Calculated properties

## Cd2STe [Pmmn]
PBEsol results
V/N: 23.3 Å³ per atom

## Zr2TiMoS8 [P2/m], -2% uniaxial strain along [100]
rev-vdW-DF2 results
a: 5.899 Å
cell length b: 3.478 Å
length of lattice vector c: 11.54 Å
D_calc: 4.088 g cm⁻³
avg. NN distance rNN: 2.457 Å
min. Mo–1NN distance: 2.451 Å

## antifluorite Li2O, +3.6% equibiaxial strain in (110), other strain components zero
PBEsol results
minimum optical phonon frequency ω_min at the Γ point (imaginary modes negative): 361.9 cm⁻¹

## cubic Ba2YPaO6 [Fm-3m], at 10 GPa
r2SCAN results
a: 8.602 Å
D_calc: 7.206 g cm⁻³
avg. NN distance rNN: 2.316 Å
min. Y–1NN distance: 2.172 Å
longest Y bond length in the first coordination shell: 2.172 Å
relative volume change: -6.548 %
observed: Ba2YPaO6 (Fm-3m) at ambient pressure: a = 8.718 Å (X-ray powder camera)

## tetragonal Ba2TiO4 [I4/mmm], with the lattice vectors of Ba2HfO4
PET-MAD-S 1.6 (machine-learned potential) results
GH: 48.79 GPa
Young's modulus (Voigt–Reuss–Hill average): 116.9 GPa
C11: 130.8 GPa
C12: 35.88 GPa
C13: 37.09 GPa
C33: 101.4 GPa

## rhombohedral Sb2SeTe2 [R3m]
PET-OMat-S+D3(BJ) (machine-learned potential) results
V/N: 29.9 Å³ per atom
observed: Sb2SeTe2 (R-3m): volume 30.32 Å³/atom (302 K, diffraction)

## orthorhombic HfZrO4 [Pmmn], at 4.5 GPa
PBEsol results
remark: doubtful
hole effective mass (harmonic mean over directions): 1.134 m_e

## tetragonal RbLi2PbSe4 [I4mm]
LDA results
E_f: -0.82 eV atom⁻¹

## PtNiCu2Al4 [Pmmm], +2% biaxial strain in the (001) plane
r2SCAN results
V/N: 13.2 Å³ per atom

## otavite (CdCO3) [R-3c], +4.5% biaxial strain in the (0001) plane
RPBE results
hole effective mass (harmonic mean over directions): 2.101 m_e
E_strained − E_unstrained: 21.14 meV/atom
mean in-plane normal stress in the tension-positive convention: 5.884 GPa

## tetragonal MoAs [I41md]
PBEsol results
E_f: -0.24 eV atom⁻¹

## rhombohedral NiTlSbO4 [R-3]
PBE+U results
maximum site-projected spin moment: 1.790 Bohr magnetons

## TiVSi4 [F222], -2% biaxial strain in the (100) plane
r2SCAN results
theoretical electronic band gap: 0.00 eV

## trigonal HgZnSe2 [P-3m1]
r²SCAN+D3(BJ) results
hole effective mass (harmonic mean over directions): 0.269 m_e

## orthorhombic WAl3N2 [Imm2]
PBEsol results
V/N: 11.4 Å³ per atom

## ZrNb2RuSi4 [Pm]
PET-OMAD-S (machine-learned potential) results
GH: 86.89 GPa
Young's modulus (Voigt–Reuss–Hill average): 223.8 GPa

## B2 RuAl [Pm-3m]
PBE results
V/N: 13.5 Å³ per atom
observed: volume 13.39 Å³/atom (diffraction)

## GeBi2Se2Te2, nanosheet
PBEsol results
remark: doubtful
electron affinity: 5.07 eV

## monoclinic Ta2NbMoC4 [Cm], +2.4% equibiaxial strain in (001), other strain components zero
PBE results
density of states within about 0.2 eV of the Fermi energy: 0.313 states/eV per atom
E_strained − E_unstrained: 27.32 meV/atom
mean in-plane normal stress in the tension-positive convention: 16.40 GPa

## monoclinic MnZnS2 [Cm], +1% equibiaxial strain in (001), other strain components zero
RPBE results
maximum site-projected spin moment: 4.067 Bohr magnetons

## ScInN2 [P3m1]
revTPSS results
remark: doubtful
hole effective mass (harmonic mean over directions): 0.547 m_e

## hexagonal BP [P63/mmc]
rev-vdW-DF2 results
V/N: 15.9 Å³ per atom
observed: BP (F-43m): volume 11.77 Å³/atom (diffraction)

## orthorhombic TaWN2 [Imm2], (001) plane strained biaxially by +1%
PET-MAD-S 1.6 (machine-learned potential) results
E_strained − E_unstrained: 3.729 meV/atom
mean in-plane normal stress in the tension-positive convention: 5.639 GPa

## monoclinic Pb4SnSe3Te2 [Cm]
PET-OMAD-S (machine-learned potential) results
GH: 19.76 GPa
Young's modulus (Voigt–Reuss–Hill average): 51.77 GPa
Poisson's ratio from the Hill-averaged bulk and shear moduli: 0.310
polycrystalline longitudinal sound velocity: 2.995 km s⁻¹
S-wave velocity of the polycrystalline material: 1.573 km s⁻¹
θD from the mean sound velocity: 168.7 K